First-principles data

compound; space group; functional; remark; longitudinal sound velocity vl (polycrystalline) [km s⁻¹]; vt (polycrystal) [km s⁻¹]; Debye characteristic temperature from elastic data [K]; measured
Pd-Pt-Ag-Ga compound PdPtAgGa; I4/mmm, tetragonal; GGA-PBEsol; -; 4.314; 2.042; 277.6; -
Li-Mg-Pt-Sn compound LiMgPtSn; F-43m, cubic; PET-OMAD-S (machine-learned potential); -; 4.052; 2.122; 277.6; -
Sn2TaNbO7; Cm; GGA-PBEsol; -; 4.413; 2.375; 329.0; -
Pt-Au compound Pt7Au; Fm-3m, cubic; N12; -; 3.934; 1.666; 225.4; -
Hf4O; Pm-3m; MACE-MPA-0 (machine-learned potential); -; 3.985; 2.009; 256.1; -
NbMo3CN; Imm2; GGA-PBEsol; -; 7.448; 4.240; 609.6; -
MgYInSiO6; R3, rhombohedral; DFT-LDA; -; 7.255; 4.071; 627.9; -
Ga3PAsSb; Cm; r²SCAN; -; 5.051; 2.982; 342.3; -
fluorite-type SrCl2; -; GGA-PBEsol; -; 4.282; 2.172; 240.1; longitudinal speed of sound = 4.152 km/s (fluorite, 300 K, isotropic Hill average from single-crystal constants, pulse ultrasonic elastic constants), transverse speed of sound = 2.173 km/s (fluorite, 298 K, isotropic Hill average from single-crystal constants, Brillouin scattering elastic constants), Debye temperature = 236.7 K (fluorite, 298 K, from elastic constants, from Hill average velocities, Brillouin scattering elastic constants)
sodium strontium arsenide NaSrAs; F-43m, cubic; PET-MAD-S 1.6 (machine-learned potential); -; 4.077; 2.315; 243.7; -
Ti-Zn compound Ti3Zn; Pm-3n, cubic; HSE; -; 6.445; 3.780; 494.1; -
Cu-Co compound Cu7Co; Fm-3m, cubic; MACE-MPA-0 (machine-learned potential); not the ground state; 4.804; 2.428; 355.1; -
lanthanum iron molybdenum carbide La2Fe3MoC4; C222, orthorhombic; GGA-PBEsol; -; 5.107; 2.547; 363.1; -
Ti-Mo compound TiMo2; Fd-3m, cubic; SevenNet-l3i5 (machine-learned potential); -; 5.735; 2.269; 297.8; -
Re9C2N; P-62m, hexagonal; GGA-PBEsol; -; 6.232; 3.606; 518.1; -
Ta-W-Ti-Ru compound Ta4W4TiRu; P-1, triclinic; r²SCAN; -; 4.766; 2.381; 313.0; -
Zr-Au-In compound ZrAu2In; Pmmm, orthorhombic; GGA-PBEsol; -; 3.337; 1.296; 163.2; -
indium gallium aluminum antimonide In2GaAlSb4; Amm2, orthorhombic; PET-OMat-S (machine-learned potential); -; 3.709; 2.067; 213.2; -
Sc-Ru-Ni-In compound ScRuNiIn; F-43m, cubic; PET-OMat-S (machine-learned potential); -; 5.153; 2.711; 357.4; -
Y3AlN; Pm-3m; PET-OMAD-S (machine-learned potential); -; 6.100; 3.767; 447.3; -
Zr-Zn compound Zr3Zn; Pm-3m, cubic; PET-OMat-S (machine-learned potential); -; 4.633; 2.642; 318.9; -
Ta-Nb-Mo compound Ta4NbMo2; Cmmm, orthorhombic; GGA-PBEsol; -; 4.551; 1.931; 250.8; -
V-Pd compound VPd3; Pm-3m, cubic; SevenNet-l3i5 (machine-learned potential); -; 5.085; 2.533; 343.8; VPd3 (I4/mmm): longitudinal speed of sound = 5.14 km/s (by ultrasonic measurement, on a polycrystal), transverse speed of sound = 2.664 km/s (polycrystal, ultrasonic)
LiAlGe; F-43m; DFT-LDA; -; 6.271; 3.942; 502.5; -